HSE run on 3R-GaSe finished: calculated lowest direct bandgap = 1.84 eV [experiment: band gap 2.0 eV]
r²SCAN+rVV10 run on orthorhombic InBiN2 [Pnma] finished: calculated lowest direct bandgap = 1.48 eV
r²SCAN run on rhombohedral AlMgPS [R3m] finished: calculated lowest direct bandgap = 3.08 eV
HSE run on ZnAl2Te4 [P-42c] finished: calculated lowest direct bandgap = 2.37 eV, ρ = 4.81 g cm⁻³, decomposition energy (negative if stable) = -6 meV/atom [experiment: ZnAl2Te4 (defect chalcopyrite, I-4): density 4.95 g/cm³ (structure assignment uncertain)]
HSE run on cubic Nb4ZnSe8 [F-43m] finished: calculated lowest direct bandgap = 0.60 eV
HSE run on tetragonal Cd2Cs2Te3 [I4/m] finished: calculated lowest direct bandgap = 2.11 eV
HSE run on monoclinic CrLaCaO4F3 [Cc] finished: calculated lowest direct bandgap = 4.36 eV
HSE run on Mg6GeO8 [Fm-3m] finished: calculated lowest direct bandgap = 6.23 eV, ρ = 3.91 g cm⁻³, decomposition energy (negative if stable) = 10 meV/atom
HSE run on HgBeTe2 [I-42d] finished: calculated lowest direct bandgap = 1.83 eV
r²SCAN+D4 run on tetragonal XeF2 [I4/mmm] finished: calculated lowest direct bandgap = 3.21 eV
HSE run on Lu2WO6 [P2/c] finished: calculated lowest direct bandgap = 4.75 eV, calculated E_g (with SOC) = 4.66 eV
r²SCAN run on rhombohedral TeSe2 [R-3] finished: calculated lowest direct bandgap = 0.64 eV
HSE run on orthorhombic RuI3 [Pmmn] finished: calculated lowest direct bandgap = 1.05 eV, calculated E_g (with SOC) = 0.98 eV
HSE run on KNaNb2Se4 [P-3m1] finished: calculated lowest direct bandgap = 1.42 eV
r²SCAN+U run on Mn3TiO8 [Pm] finished: calculated lowest direct bandgap = 1.92 eV
HSE run on orthorhombic Ga2CdGeAs4 [P2221] finished: calculated lowest direct bandgap = 0.49 eV